DFT results

| Crystal | Symmetry | System | Theory | Remark | Result | observed |
|---|---|---|---|---|---|---|
| cubic gallium nitride | - | - | r2SCAN+D4 | - | V/N 11.3 Å³ per atom | GaN (P63mc): volume 11.52 Å³/atom (diffraction) |
| tetragonal LaRu2Si2N | I4/mmm | -3% uniaxial strain along [110] | r²SCAN | without LO-TO splitting | highest-frequency Γ mode without LO–TO splitting 957 cm-1 | - |
| monoclinic InScAlN3 | C2/m | - | MACE-MPA-0 (machine-learned potential) | - | ΘD (elastic) 675.3 K | - |
| tetragonal Zr3NbZn2 | P4/mmm | - | r2SCAN-L | - | V/N 19.2 Å³ per atom | - |
| Sr2PtH4 | I4/mmm | - | GGA-PBEsol | - | lowest zone-center optical phonon frequency (negative if imaginary) 86.01 cm-1; average high-frequency dielectric constant 9.992; orientationally averaged refractive index in the long-wavelength limit 3.161 | - |
| orthorhombic K5H4Br | Immm | - | r²SCAN | without LO-TO splitting | highest-frequency Γ mode without LO–TO splitting 723 cm-1 | - |
| orthorhombic ordered Sn0.4Ge0.6Se0.2Te0.8 | Imm2 | - | GGA-PBEsol | - | enthalpy of formation -0.17 eV/atom | - |
| trigonal Sn2BO3Br | P321 | - | r²SCAN | - | V/N 19.5 Å³ per atom | - |
| rhombohedral Sc2CS | R3m | -1% biaxial strain in the (0001) plane | r2SCANh | - | calculated band gap 0.96 eV | - |
| rhombohedral MgTe (magnesium telluride) | R-3m | -2% uniaxial strain along [11-20] | DFT-LDA | - | calculated direct gap Eg,dir 1.929 eV | unstrained MgTe (F-43m): band gap 3.5 eV (quoted in the Experimental column of Table 1) |
| Ga5As3Sb2 | R3m | - | AM05 | doubtful: it includes the strain energy of another functional's geometry | enthalpy of formation -0.22 eV/atom | - |
| orthorhombic ordered Cs2MgSn0.5Si0.5 | Amm2 | - | PET-OMat-S (machine-learned potential) | - | V/N 45.9 Å³ per atom | - |